{"compound": "Rb2ZnGeSe4", "space_group": "I-42m", "method": "HSEsol", "calculated least direct gap [eV]": 3.05, "calculated band gap with spin-orbit coupling [eV]": 2.52, "density [g/cm³]": 4.73, "energy above competing phases [meV/atom]": 21}
{"compound": "K3Mg2SbO6", "space_group": "C2/m, no. 12", "method": "HSE06", "calculated least direct gap [eV]": 5.28}
{"compound": "MnV2O3", "space_group": "C2/m, no. 12", "method": "HSE06", "calculated least direct gap [eV]": 2.80}
{"compound": "BaSrNiWO6", "space_group": "F-43m", "method": "HSE06", "calculated least direct gap [eV]": 4.67, "density [g/cm³]": 7.37, "energy above competing phases [meV/atom]": 9}
{"compound": "Na3Li4Ag2As3", "space_group": "Cc", "method": "HSE06", "calculated least direct gap [eV]": 0.84, "calculated band gap with spin-orbit coupling [eV]": 0.77}
{"compound": "KTaO3", "space_group": "Pm-3m, no. 221", "method": "r²SCANh", "calculated least direct gap [eV]": 4.07, "calculated band gap with spin-orbit coupling [eV]": 3.29, "density [g/cm³]": 7.06, "energy above competing phases [meV/atom]": -86, "experiment": "smallest direct gap 4.35 eV (single crystal, spectroscopic ellipsometry), band gap 3.5 eV (powder, diffuse reflectance), density 7.022 g/cm³ (cubic perovskite, calculated from crystal structure)"}
{"compound": "GaAl2As3", "space_group": "Pbca, no. 61", "method": "HSE06", "calculated least direct gap [eV]": 2.15, "calculated band gap with spin-orbit coupling [eV]": 1.85}
{"compound": "GaAlTeO6", "space_group": "P42nm, no. 102", "method": "HSE06", "calculated least direct gap [eV]": 3.69, "calculated band gap with spin-orbit coupling [eV]": 3.70}
{"compound": "Na2CdSnTe4", "space_group": "I-4", "method": "HSE06", "calculated least direct gap [eV]": 1.90}
{"compound": "ZnSn(BO3)2", "space_group": "R-3", "method": "HSE06", "calculated least direct gap [eV]": 5.58, "density [g/cm³]": 5.18, "energy above competing phases [meV/atom]": 32}
{"compound": "Cs2Li2ZrS4", "space_group": "P42/mcm, no. 132", "method": "HSE06", "calculated least direct gap [eV]": 4.11, "calculated band gap with spin-orbit coupling [eV]": 3.95}
{"compound": "CaRh2O4", "space_group": "Pnma, no. 62", "method": "HSE06", "calculated least direct gap [eV]": 2.80, "density [g/cm³]": 6.87}
{"compound": "SrCa2N2", "space_group": "C2/m, no. 12", "method": "HSE06", "calculated least direct gap [eV]": 1.09}
{"compound": "CaSn2O3", "space_group": "Pnma, no. 62", "method": "HSE06", "calculated least direct gap [eV]": 2.18}
{"compound": "Tl3ScIn2Se6", "space_group": "C2/m, no. 12", "method": "HSE06", "calculated least direct gap [eV]": 0.83, "calculated band gap with spin-orbit coupling [eV]": 0.21}
{"compound": "LaBiO4", "space_group": "P2/c, no. 13", "method": "HSE06+D3", "calculated least direct gap [eV]": 2.60, "calculated band gap with spin-orbit coupling [eV]": 2.62, "density [g/cm³]": 7.96, "energy above competing phases [meV/atom]": 18}